First-principles data

MgPb2S2Se in No. 71; DFT-r2SCAN; unit cell dimension a 4.042 Å; lattice constant b 5.852 Å; lattice parameter c 12.46 Å; density 6.554 g cm⁻³; average nearest-neighbor distance 2.812 Å
AlBN2 in No. 115, -0.75% biaxial strain in the (110) plane; DFT-r2SCAN; unit cell dimension a 2.800 Å; lattice parameter c 4.081 Å; density 3.415 g cm⁻³; average nearest-neighbor distance 1.691 Å; smallest first-neighbour distance of aluminum 1.829 Å; longest Al–neighbour distance in the first coordination sphere 1.829 Å
LiLa2NbO6 in P21/c, +1% biaxial strain in the (001) plane; DFT-r2SCAN; unit cell dimension a 5.676 Å; lattice constant b 5.835 Å; lattice parameter c 9.685 Å; density 6.030 g cm⁻³; average nearest-neighbor distance 2.086 Å; smallest first-neighbour distance of niobium 1.987 Å [observed: LiLa2NbO6 (P21/c): a = 5.616, b = 5.767 Å (293 K, neutron powder diffraction, on the paper's own axes)]
LaAgSi (lanthanum silver silicide) in No. 109, -2.4% biaxial strain in the (001) plane; DFT-r2SCAN; unit cell dimension a 4.220 Å; lattice parameter c 15.57 Å; density 6.586 g cm⁻³; average nearest-neighbor distance 2.741 Å; smallest first-neighbour distance of lanthanum 3.235 Å; longest La–neighbour distance in the first coordination sphere 3.381 Å
ordered Mg0.8Zn0.2S0.4Se0.6 in No. 44; DFT-r2SCAN; unit cell dimension a 4.085 Å; lattice constant b 20.43 Å; lattice parameter c 5.770 Å; density 3.197 g cm⁻³; average nearest-neighbor distance 2.450 Å; average distance between Se and its 4 nearest neighbours 2.546 Å
Na2Li2SnO4 (sodium lithium tin oxide) in No. 12; DFT-r2SCAN; unit cell dimension a 10.94 Å; lattice constant b 3.186 Å; lattice parameter c 7.719 Å; density 3.801 g cm⁻³; average nearest-neighbor distance 2.037 Å; lattice parameter β (conventional cell) 128.0 deg
Li2HgI4 (lithium mercury iodide) in No. 121, at 0.5 GPa; DFT-r2SCAN; unit cell dimension a 6.354 Å; lattice parameter c 12.43 Å; density 4.777 g cm⁻³; average nearest-neighbor distance 2.754 Å; mean I-site bond distance (CN = 3) 2.771 Å
Hf2Zr2CN3 in No. 47; DFT-r2SCAN; unit cell dimension a 3.247 Å; lattice constant b 4.573 Å; lattice parameter c 6.503 Å; density 10.21 g cm⁻³; average nearest-neighbor distance 2.279 Å
Mo-Ir compound Mo3Ir in No. 223, at 5 GPa; DFT-r2SCAN; unit cell dimension a 4.940 Å; density 13.22 g cm⁻³; average nearest-neighbor distance 2.543 Å; smallest first-neighbour distance of iridium 2.762 Å; longest Ir–neighbour distance in the first coordination sphere 2.762 Å; (V − V_0)/V_0 -1.603 % [observed: Mo3Ir (A15, Pm-3n) at ambient pressure: a = 4.97 Å]
LiMn3S4F2 in No. 164, -1% uniaxial strain along [11-20]; r2SCAN+rVV10; unit cell dimension a 3.399 Å; lattice parameter c 15.88 Å; density 3.558 g cm⁻³; average nearest-neighbor distance 2.309 Å; smallest first-neighbour distance of sulfur 2.342 Å; longest S–neighbour distance in the first coordination sphere 2.575 Å
ZnAl2GeN4 in No. 121; DFT-r2SCAN; unit cell dimension a 4.462 Å; lattice parameter c 8.725 Å; density 4.742 g cm⁻³; average nearest-neighbor distance 1.891 Å
ZrSnO4 (zirconium tin oxide) in No. 119, +0.8% biaxial strain in the (001) plane; DFT-r2SCAN; unit cell dimension a 4.005 Å; lattice parameter c 10.63 Å; density 5.333 g cm⁻³; average nearest-neighbor distance 2.071 Å; smallest first-neighbour distance of zirconium 2.080 Å; longest Zr–neighbour distance in the first coordination sphere 2.165 Å
BaCuAlSi2 (barium copper aluminum silicide) in No. 119, +1.6% uniaxial strain along [001]; DFT-r2SCAN; unit cell dimension a 4.372 Å; lattice parameter c 10.45 Å; density 4.721 g cm⁻³; average nearest-neighbor distance 2.716 Å; smallest first-neighbour distance of silicon 2.555 Å; longest Si–neighbour distance in the first coordination sphere 2.562 Å
Sc-Pt-Al compound Sc3Pt2Al in No. 71, -2% biaxial strain in the (001) plane; DFT-r2SCAN; unit cell dimension a 3.529 Å; lattice constant b 4.267 Å; lattice parameter c 14.75 Å; density 8.252 g cm⁻³; average nearest-neighbor distance 2.717 Å; smallest first-neighbour distance of aluminum 2.769 Å
Ca3Al2Te6 in R3, -3% biaxial strain in the (0001) plane; DFT-PBEsol; unit cell dimension a 8.330 Å; lattice parameter c 19.24 Å; density 4.049 g cm⁻³; average nearest-neighbor distance 2.716 Å; smallest first-neighbour distance of aluminum 2.571 Å; longest Al–neighbour distance in the first coordination sphere 2.675 Å
CoRh3O8 in R-3m; rVV10; unit cell dimension a 6.090 Å; lattice parameter c 12.80 Å; density 6.005 g cm⁻³; average nearest-neighbor distance 1.952 Å
CaFe2O4-type SrY2O4; DFT-r2SCAN; unit cell dimension a 10.07 Å; lattice constant b 3.410 Å; lattice parameter c 11.92 Å; density 5.345 g cm⁻³; average nearest-neighbor distance 2.301 Å; average distance between Y and its 6 nearest neighbours 2.290 Å [observed: a = 10.09 Å (powder XRD at room temperature, on the paper's own axes), density 5.28 g/cm³ (polycrystal, 298 K, 98.8% dense, geometric measurement)]
Ag2CuTaTe4 in P-42m; DFT-r2SCAN; unit cell dimension a 6.398 Å; lattice parameter c 6.036 Å; density 6.523 g cm⁻³; average nearest-neighbor distance 2.637 Å; smallest first-neighbour distance of tellurium 2.575 Å; longest Te–neighbour distance in the first coordination sphere 2.772 Å
Ca-Al compound Ca2Al3 in No. 43; DFT-r2SCAN; unit cell dimension a 10.18 Å; lattice constant b 15.76 Å; lattice parameter c 6.102 Å; density 2.187 g cm⁻³; average nearest-neighbor distance 2.853 Å
BeSiSb2 in No. 122; DFT-r2SCAN; unit cell dimension a 5.814 Å; lattice parameter c 11.63 Å; density 4.742 g cm⁻³; average nearest-neighbor distance 2.484 Å; average distance between Sb and its 4 nearest neighbours 2.520 Å
SrH4O2BrCl in No. 8; DFT-PBEsol; unit cell dimension a 8.246 Å; lattice constant b 9.282 Å; lattice parameter c 4.434 Å; density 2.420 g cm⁻³; average nearest-neighbor distance 1.426 Å; lattice parameter β (conventional cell) 104.9 deg
CsCuC2 (cesium copper carbide) in No. 131; DFT-r2SCAN; unit cell dimension a 4.906 Å; lattice parameter c 9.301 Å; density 3.270 g cm⁻³; average nearest-neighbor distance 1.940 Å [observed: a = 4.941 Å (X-ray powder diffraction)]
InGa5Te3Se3 in Cm, -2% uniaxial strain along [010]; r2SCAN+D3(BJ); unit cell dimension a 17.36 Å; lattice constant b 3.887 Å; lattice parameter c 10.36 Å; density 5.301 g cm⁻³; average nearest-neighbor distance 2.510 Å; smallest first-neighbour distance of indium 2.606 Å
In6P3AsSb2 in No. 156, -1.5% uniaxial strain along [1-100]; DFT-r2SCAN; unit cell dimension a 4.307 Å; lattice parameter c 21.46 Å; density 5.243 g cm⁻³; average nearest-neighbor distance 2.608 Å; smallest first-neighbour distance of indium 2.550 Å; longest In–neighbour distance in the first coordination sphere 2.829 Å